SnTaNbO6 (Cm, No. 8) was studied in HSEsol, where its calculated energy gap equals 3.26 eV. Within HSEsol, the (010) surface of lead hafnium oxide (PbHfO3) (P21/m, No. 11) (10.3 Å thick film) is found to have a calculated energy gap of 3.71 eV. Experiment gives bulk PbHfO3 (perovskite, Pbam) a band gap of 3.4 eV (optical measurement). Within HSE, CaCu2Al3 (P6/mmm, No. 191) is found to have a calculated energy gap of 0.00 eV. Tl2SnF2Cl4 (C2/m, No. 12) was studied in HSE, where its calculated energy gap equals 3.94 eV. Within HISS+SOC, Ba3Se2Po(10-10) (P-3m1, No. 164) (12.3 Å thick film) is found to have a calculated energy gap of 1.80 eV. WAg (Cmme, No. 67) was studied in v2-sregTM, where its calculated energy gap equals 0.00 eV. Within N12-SX, Rb2TiBr4I2(010) (C2/m, No. 12) (15.0 Å thick film) is found to have a calculated energy gap of 2.37 eV. Within HSE06+D3(BJ), a 2D sheet of NiI3 (R-3, No. 148) (layer number N = 1) is found to have a calculated energy gap of 0.00 eV. The (100) surface of MgZnO2 (Pmma) (6.4 Å film) was studied in HSE12, where its calculated energy gap equals 4.29 eV. Experimentally, Mg0.5Zn0.5O (alloy) has a band gap of 4.5 eV (film). Within AM05, the (100) surface of Mg2Au2Ag3 (C2/m) (8.8 Å film) is found to have a calculated energy gap of 0.00 eV. double perovskite Ca2AlNbO6(010) (8.1 Å thick film) was studied in HISS, where its calculated energy gap equals 5.03 eV. Within N12, Ga2Al3Sb5 (Cm) is found to have a calculated energy gap of 0.84 eV.